DFT results

We ran r²SCAN on orthorhombic MnGeN2 and found that its ∂E_g/∂p is 18.5 meV/GPa, its theoretical V(dE_g/dV) is -3.08 eV, its theoretical a_V (lowest direct gap) is -3.16 eV, its log-log slope of magnetic moment versus volume is 0.28 and its bulk modulus is 167 GPa.
When Mn2ZrGe4O12 (P4/nbm, tetragonal) is calculated with r²SCAN+U, the ∂E_g/∂p is -21.6 meV/GPa, the theoretical V(dE_g/dV) is 3.08 eV, the theoretical a_V (lowest direct gap) is 3.08 eV, the log-log slope of magnetic moment versus volume is 0.04 and the bulk modulus is 142 GPa.
We ran r²SCAN+U on BaMnF6 (Fm-3m, cubic) and found that its ∂E_g/∂p is 47.5 meV/GPa, its theoretical V(dE_g/dV) is -2.14 eV, its theoretical a_V (lowest direct gap) is -2.14 eV, its log-log slope of magnetic moment versus volume is 0.08 and its bulk modulus is 45.0 GPa.
We ran r²SCAN+rVV10 on C8H8N2O2S4Zn (P-1, triclinic) and found that its ∂E_g/∂p is -72.3 meV/GPa, its theoretical V(dE_g/dV) is 0.84 eV and its bulk modulus is 11.7 GPa.
We ran r²SCAN on LaCuMnSe3 (P21/m) and found that its ∂E_g/∂p is -0.6 meV/GPa, its theoretical V(dE_g/dV) is 0.03 eV, its theoretical a_V (lowest direct gap) is -0.33 eV, its log-log slope of magnetic moment versus volume is 0.12 and its bulk modulus is 56.9 GPa.
In experiments on S (Fddd), the bulk modulus is 7.61 GPa (298 K). In experiments on S (orthorhombic, Fddd), the pressure slope of the gap is -74 meV/GPa (298 K, indirect gap, up to 25 GPa, optical absorption). We ran r²SCAN+rVV10 on S (C222_1, orthorhombic) and found that its ∂E_g/∂p is -15.2 meV/GPa, its theoretical V(dE_g/dV) is 0.17 eV, its theoretical a_V (lowest direct gap) is -0.64 eV and its bulk modulus is 10.9 GPa.
We ran r²SCAN on Ba2CaRhO6 (Fm-3m, cubic) and found that its ∂E_g/∂p is 7.1 meV/GPa, its theoretical V(dE_g/dV) is -0.84 eV, its theoretical a_V (lowest direct gap) is -0.84 eV, its log-log slope of magnetic moment versus volume is 0.16 and its bulk modulus is 119 GPa.
When CsMgPO4 (Pnma, orthorhombic) is calculated with r²SCAN, the ∂E_g/∂p is 159 meV/GPa, the theoretical V(dE_g/dV) is -5.53 eV, the theoretical a_V (lowest direct gap) is -5.53 eV and the bulk modulus is 34.8 GPa.
When Ba2SrCr2O8 (P1, triclinic) is calculated with r²SCAN+U, the ∂E_g/∂p is -4.5 meV/GPa, the theoretical V(dE_g/dV) is 0.36 eV, the theoretical a_V (lowest direct gap) is 0.20 eV, the log-log slope of magnetic moment versus volume is 0.14 and the bulk modulus is 78.7 GPa.
We ran r²SCAN on CuVF6 (P-1, triclinic) and found that its ∂E_g/∂p is -25.2 meV/GPa, its theoretical V(dE_g/dV) is 0.62 eV, its theoretical a_V (lowest direct gap) is 0.56 eV, its log-log slope of magnetic moment versus volume is -0.07 and its bulk modulus is 24.4 GPa.
We ran r²SCAN on double perovskite LiLa2SbO6 and found that its ∂E_g/∂p is 52.3 meV/GPa, its theoretical V(dE_g/dV) is -5.00 eV, its theoretical a_V (lowest direct gap) is -6.44 eV and its bulk modulus is 95.6 GPa.
Measurements on As2O3 (amorphous) find a bulk modulus of 10.9 GPa. When As2O3 (C2, monoclinic) is calculated with r²SCAN+rVV10, the ∂E_g/∂p is -144 meV/GPa, the theoretical V(dE_g/dV) is 2.41 eV, the theoretical a_V (lowest direct gap) is 1.08 eV and the bulk modulus is 16.8 GPa.
When Rb2CuCl4·2H2O (P4_2/mnm, tetragonal) is calculated with r²SCAN, the ∂E_g/∂p is -18.9 meV/GPa, the theoretical V(dE_g/dV) is 0.37 eV, the theoretical a_V (lowest direct gap) is 1.83 eV, the log-log slope of magnetic moment versus volume is 0.03 and the bulk modulus is 19.5 GPa.
We ran r²SCAN on Ta2O5 (Cm, monoclinic) and found that its ∂E_g/∂p is 22.6 meV/GPa, its theoretical V(dE_g/dV) is -3.31 eV, its theoretical a_V (lowest direct gap) is -3.41 eV and its bulk modulus is 147 GPa.
We ran r²SCAN on K2BiMoO4(PO4) (Ibca) and found that its ∂E_g/∂p is -35.5 meV/GPa, its theoretical V(dE_g/dV) is 1.86 eV and its bulk modulus is 52.3 GPa.
We ran r²SCAN+rVV10 on C20H17NO8S2 (P1, triclinic) and found that its ∂E_g/∂p is -214 meV/GPa, its theoretical V(dE_g/dV) is 2.15 eV, its theoretical a_V (lowest direct gap) is 1.84 eV and its bulk modulus is 10.1 GPa.
When CsNdCdTe3 (Cmcm, orthorhombic) is calculated with r²SCAN+rVV10 (remark: 4f levels left out), the ∂E_g/∂p is -112 meV/GPa, the theoretical V(dE_g/dV) is 2.16 eV, the theoretical a_V (lowest direct gap) is 1.00 eV and the bulk modulus is 19.4 GPa.
When MgZrO3 (Pnma) is calculated with r²SCAN, the ∂E_g/∂p is 14.1 meV/GPa, the theoretical V(dE_g/dV) is -2.46 eV, the theoretical a_V (lowest direct gap) is -2.46 eV and the bulk modulus is 174 GPa.
We ran r²SCAN+U on BaLuFe4O7 (P21) and found that its ∂E_g/∂p is -14.4 meV/GPa, its theoretical V(dE_g/dV) is 1.71 eV, its log-log slope of magnetic moment versus volume is 0.12 and its bulk modulus is 119 GPa.
We ran r²SCAN+rVV10 on C10H16N2O4 (P2_1, monoclinic) and found that its ∂E_g/∂p is -194 meV/GPa, its theoretical V(dE_g/dV) is 2.29 eV, its theoretical a_V (lowest direct gap) is 1.75 eV and its bulk modulus is 11.8 GPa.
When ordered MgTe0.5Se0.5 (R-3m, rhombohedral) is calculated with r²SCAN, the ∂E_g/∂p is 4.3 meV/GPa, the theoretical V(dE_g/dV) is -0.25 eV, the theoretical a_V (lowest direct gap) is -1.81 eV and the bulk modulus is 56.8 GPa.
In the lab, TiO2 (phase not stated) shows a bulk modulus of 215 GPa. In the lab, TiO2 (rutile, P42/mnm) shows a pressure slope of the gap of 11.7 meV/GPa (298 K, direct forbidden edge). We ran r²SCAN on TiO2 (P3121) and found that its ∂E_g/∂p is 118 meV/GPa, its theoretical V(dE_g/dV) is -0.93 eV, its theoretical a_V (lowest direct gap) is -0.93 eV and its bulk modulus is 7.9 GPa.
We ran r²SCAN on AgHgAsS3 (Cc) and found that its ∂E_g/∂p is -32.7 meV/GPa, its theoretical V(dE_g/dV) is 1.14 eV, its theoretical a_V (lowest direct gap) is 1.72 eV and its bulk modulus is 34.9 GPa.
Experimentally, ZrS2 (P-3m1) has a bulk modulus of 32.7 GPa (powder, synchrotron XRD without pressure medium). We ran r²SCAN+rVV10 on 1T-ZrS2 (P-3m1) and found that its ∂E_g/∂p is -140 meV/GPa, its theoretical V(dE_g/dV) is 4.11 eV, its theoretical a_V (lowest direct gap) is 3.52 eV and its bulk modulus is 29.4 GPa.
When K2ReOCl5 (Pnma, orthorhombic) is calculated with r²SCAN+rVV10, the ∂E_g/∂p is -48.8 meV/GPa, the theoretical V(dE_g/dV) is 0.95 eV, the theoretical a_V (lowest direct gap) is 0.95 eV and the bulk modulus is 19.4 GPa.
We ran r²SCAN+U on MnSb2O6Te (C2/c, monoclinic) and found that its ∂E_g/∂p is -28.9 meV/GPa, its theoretical V(dE_g/dV) is 1.25 eV, its theoretical a_V (lowest direct gap) is 1.19 eV, its log-log slope of magnetic moment versus volume is 0.03 and its bulk modulus is 43.3 GPa.
When C14H22Cd2N6O12 (P-1) is calculated with r²SCAN+rVV10, the ∂E_g/∂p is -36.8 meV/GPa, the theoretical V(dE_g/dV) is 0.73 eV, the theoretical a_V (lowest direct gap) is 0.84 eV and the bulk modulus is 19.8 GPa.
We ran r²SCAN on Cu2ZnSiTe3S (Cm, monoclinic) and found that its ∂E_g/∂p is 26.1 meV/GPa, its theoretical V(dE_g/dV) is -1.63 eV, its theoretical a_V (lowest direct gap) is -2.92 eV and its bulk modulus is 62.2 GPa.
When BiCoO3 (Pnma, orthorhombic) is calculated with r²SCAN+U, the ∂E_g/∂p is 2.2 meV/GPa, the theoretical V(dE_g/dV) is -0.37 eV, the theoretical a_V (lowest direct gap) is -0.10 eV, the log-log slope of magnetic moment versus volume is 0.25 and the bulk modulus is 165 GPa.
When Mn2ScTaO6 (P2_1/c, monoclinic) is calculated with r²SCAN+U, the ∂E_g/∂p is -10.0 meV/GPa, the theoretical V(dE_g/dV) is 1.81 eV, the log-log slope of magnetic moment versus volume is 0.10 and the bulk modulus is 180 GPa.
When BaCuCr2O8 (P-1) is calculated with r²SCAN, the ∂E_g/∂p is -65.1 meV/GPa, the theoretical V(dE_g/dV) is 3.09 eV, the theoretical a_V (lowest direct gap) is 2.88 eV, the log-log slope of magnetic moment versus volume is -0.03 and the bulk modulus is 47.4 GPa.
When CaSn5Se6 (C2/m, monoclinic) is calculated with r²SCAN+rVV10, the ∂E_g/∂p is -64.0 meV/GPa, the theoretical V(dE_g/dV) is 3.47 eV, the theoretical a_V (lowest direct gap) is 3.47 eV and the bulk modulus is 54.2 GPa.